Computed values

| crystal | symmetry | system | theory | remark | result | experiment |
|---|---|---|---|---|---|---|
| magnesium orthogermanate | Cmc2<sub>1</sub> | in the unit cell of Mg<sub>2</sub>SiO<sub>4</sub> | PBEsol | - | lowest Γ-point phonon frequency excluding acoustic modes (imaginary reported as negative) 79.87 1/cm; average high-frequency dielectric constant 3.590; directionally averaged long-wavelength refractive index 1.895 | unstrained Mg2GeO4 (Fd-3m): refractive index = 1.769 (powder, at 589 nm, grain immersion in white light) |
| TlAgTe | Cmcm | - | r²SCAN+SOC | doubtful: it includes the strain energy of another functional's geometry | E − E(Pnma) 9.22 meV per atom | - |
| NiRhP | P4/nmm | - | r²SCAN | - | electrical resistivity at 300 K 19.4 uOhm cm | - |
| SC16 gallium arsenide | Pa-3 | - | PBEsol | - | heat of formation -0.20 eV/atom | GaAs (zincblende, F-43m): formation enthalpy = -74 kJ/mol |
| Rb<sub>4</sub>HCl<sub>2</sub>Br | P2/m | +1% strain along [100], no Poisson relaxation | PBEsol | - | E<sub>strained</sub> − E<sub>unstrained</sub> 0.254 meV per atom; uniaxial stress (tension positive) 0.231 GPa | - |
| ordered AgGeSiAs<sub>2.5</sub>P<sub>0.5</sub> | P1 | - | r²SCAN | - | average volume per atom 22.5 Å^3/atom | - |
| magnesium sulfide | P4<sub>2</sub>/mnm | under biaxial strain of +2% in the (110) plane | HSE06 | - | computed E<sub>g</sub> 4.25 eV | - |
| Ta2V3W | R-3m | - | revTPSS | - | density of states within about 0.2 eV of the Fermi energy 0.538 states/eV per atom | - |
| MgHgZn2S4 | R3m | - | r²SCAN | - | directionally averaged hole effective mass (harmonic mean) 0.546 m_0 | - |
| IrLaSr | Cmcm | in the unit cell of SrLaCo | r²SCAN | without LO-TO splitting | highest Γ-point phonon frequency 117 1/cm | - |
| rhombohedral aluminum carbide | - | -1% strain applied along the [1-100] axis | DSH | - | computed E<sub>g</sub> (direct) 3.056 eV | - |
| SrSiAs2 | I-42d | - | PET-OMat-S (machine-learned potential) | - | average volume per atom 26.0 Å^3/atom | - |
| cubic GaNiMn<sub>2</sub> | - | - | r²SCAN | - | average volume per atom 13.6 Å^3/atom | - |
| AlBNP | Pmm2 | -2% biaxial strain in the (010) plane | PBEsol | - | density of states within about 0.2 eV of the Fermi energy 0.171 states/eV per atom; mean magnitude of the group velocity on the Fermi surface 8.413 10⁵ m/s; mean in-plane stress (negative in compression) -3.236 GPa | - |
| VTa<sub>2</sub>ZrSi<sub>2</sub> | Cm | - | r²SCAN | - | heat of formation -0.54 eV/atom | - |
| Ga<sub>3</sub>PtPd<sub>2</sub>Zr<sub>3</sub>Li<sub>3</sub> | Imm2 | - | r²SCAN | - | average volume per atom 15.7 Å^3/atom | - |